{"compound": "TaIr2Co", "space_group": "Amm2", "method": "r2SCAN", "density ρ [g/cc]": 18.59, "average nearest-neighbour interatomic distance [Å]": 2.649, "lattice parameter along the a axis [Å]": 4.349, "lattice parameter b [Å]": 5.457, "c [Å]": 9.399, "mean distance d_avg of the 12 nearest atoms from the Ta site [Å]": 2.713}
{"compound": "BaAg2SiO3Se", "space_group": "Cmm2", "system": "+2% biaxial strain parallel to (100)", "method": "r2SCAN", "effective mass of electrons [m₀]": 0.36}
{"compound": "InGa3O6", "space_group": "Cm", "method": "PBEsol", "computed Eg [eV]": 1.6, "measured": "In0.5Ga1.5O3 (alloy, monoclinic beta-Ga2O3 type (dominant), C2/m): band gap 4.55 eV (film)"}
{"compound": "MgFe2B2", "space_group": "I4/mmm", "method": "SevenNet-l3i5 (machine-learned potential)", "volume per atom [Å3/atom]": 10}
{"compound": "Fe2NiB3", "space_group": "R32", "method": "PBEsol+SOC", "mean density of states in a window of roughly ±0.2 eV centred on EF [states/eV per atom]": 0.691}
{"compound": "PtN2", "space_group": "Pa-3", "system": "+0.5% uniaxial strain along [001]", "method": "mTASK", "computed minimum direct band gap [eV]": 2.082}
{"compound": "BaLi4Sb2", "space_group": "R-3m", "method": "r2SCAN+rVV10", "enthalpy of formation [eV atom⁻¹]": -0.9}
{"compound": "Lu2Ge2O5", "space_group": "P-3m1", "method": "SCAN0", "computed Eg [eV]": 2.1}
{"compound": "BaCr2O5", "space_group": "Pmmn", "system": "uniaxial strain ε = +3% along [001]", "method": "HISS", "computed Eg [eV]": 3.9}
{"compound": "EuAg4Sn", "space_group": "F-43m", "method": "r2SCAN", "volume per atom [Å3/atom]": 21}
{"compound": "AgCuIn2Se4", "space_group": "I-42m", "method": "r2SCAN", "enthalpy of formation [eV atom⁻¹]": -0.5}
{"compound": "HfW2CrN2", "space_group": "P4mm", "method": "r2SCAN+rVV10", "computed Eg [eV]": 0.0}
{"compound": "Zr3Pd3Al2Ga", "space_group": "Amm2", "method": "PBEsol", "enthalpy of formation [eV atom⁻¹]": -0.8}
{"compound": "Cu4ZrSnSe6", "space_group": "Cm", "system": "constrained to the Cu4ZrSnS6 lattice", "method": "PBEsol", "mean density of states in a window of roughly ±0.4 eV centred on EF [states/eV per atom]": 0.348}
{"compound": "Ti4W5", "space_group": "P-3m1", "system": "-1% biaxial strain parallel to (10-10)", "method": "EAM (force field)", "volume per atom [Å3/atom]": 16}
{"compound": "cubic double perovskite Ba2BiTaO6", "system": "pressure: 2.5 GPa", "method": "N12-SX", "computed Eg [eV]": 3.9, "measured": "Ba2BiTaO6 (R-3): band gap 3.2 eV (film, 40 nm, optical absorption)"}
{"compound": "MnB", "space_group": "Cmcm", "system": "+0.8% biaxial strain in the (010) plane", "method": "r2SCAN", "mean density of states in a window of roughly ±0.2 eV centred on EF [states/eV per atom]": 0.294, "⟨vF⟩ [10⁵ m/s]": 3.366, "degree of spin polarisation around EF [%]": -1.09, "largest atomic spin magnetic moment [μ_B]": 2.198}
{"compound": "CdV2S6", "space_group": "C2/m", "method": "PET-OMat-S (machine-learned potential)", "remark": "doubtful: it includes the strain energy of another functional's geometry", "enthalpy of formation [eV atom⁻¹]": -0.5}
{"compound": "Ti2V2C3", "space_group": "R3m", "system": "pressure: 12 GPa", "method": "r2SCAN", "lattice parameter along the a axis [Å]": 2.960, "c [Å]": 28.02, "density ρ [g/cc]": 5.475, "average nearest-neighbour interatomic distance [Å]": 2.030, "shortest C–neighbor distance in the first coordination shell [Å]": 1.959, "longest C bond length in the first coordination shell [Å]": 2.202}
{"compound": "Pb4PSbBr2", "space_group": "P2/m", "method": "PET-OMat-S (machine-learned potential)", "volume per atom [Å3/atom]": 33}
{"compound": "Pb7SnS6Se2", "space_group": "C2/m", "system": "-1% biaxial strain in the (100) plane", "method": "GW (G0W0@r2SCAN)", "computed minimum direct band gap [eV]": 0.463}
{"compound": "NaLi3PtO4", "space_group": "Cm", "system": "Cm order with 58% unlike pairs", "method": "PBEsol", "volume per atom [Å3/atom]": 11}
{"compound": "Co2Pt2Cu3", "space_group": "C2/m", "method": "PBEsol", "lattice parameter along the a axis [Å]": 10.92, "lattice parameter b [Å]": 2.654, "c [Å]": 6.388, "density ρ [g/cc]": 13.40, "average nearest-neighbour interatomic distance [Å]": 2.507, "conventional unit cell angle β [°]": 110.8}
{"compound": "BeCd6Te7", "space_group": "R3", "method": "PBEsol", "directional harmonic mean hole mass ⟨1/mh*⟩⁻¹ [m₀]": 0.184, "GH [GPa]": 16.76, "Hill Young's modulus EH [GPa]": 44.63, "elastic stiffness constant C11 [GPa]": 70.25, "elastic stiffness constant C12 [GPa]": 32.81}
{"compound": "Co2HfSi2", "space_group": "I4/mmm", "method": "r2SCAN", "volume per atom [Å3/atom]": 13}
{"compound": "Ba2TiO4 (barium orthotitanate)", "space_group": "I4/mmm", "method": "PBEsol", "remark": "doubtful", "effective mass of electrons [m₀]": 0.64}
{"compound": "Cs2NaVI6", "space_group": "P-3m1", "system": "+4.5% shear strain between [1-100] and [0001]", "method": "WC", "degree of spin polarisation around EF [%]": 100, "largest atomic spin magnetic moment [μ_B]": 1.992}
{"compound": "Sn2WMoSe8", "space_group": "P3m1", "system": "[0001]–[1-100] shear strain: +2.25%", "method": "BEEF-vdW", "mean density of states in a window of roughly ±0.4 eV centred on EF [states/eV per atom]": 0.278}
{"compound": "In2O3 (indium(III) oxide)", "space_group": "Cmc21", "method": "rSCAN", "computed Eg [eV]": 1.7, "measured": "In2O3 (Ia-3): optical gap 3.75 eV (undoped)"}
{"compound": "YSc2AlN4", "space_group": "Pmmm", "method": "optB88-vdW", "remark": "without LO-TO splitting", "highest phonon wavenumber at q = 0 (without LO–TO splitting) [cm-1]": 628}
{"compound": "MgAg2MnO4", "space_group": "P2/m", "system": "-2.25% biaxial strain parallel to (001)", "method": "r2SCAN", "computed Eg [eV]": 0.8}
{"compound": "Sn4C2TeSe", "space_group": "P-6m2", "method": "SevenNet-l3i5 (machine-learned potential)", "remark": "doubtful: it relaxed to a cell whose proportions differ from the given one's by over 8%; without LO-TO splitting", "highest phonon wavenumber at q = 0 (without LO–TO splitting) [cm-1]": 333}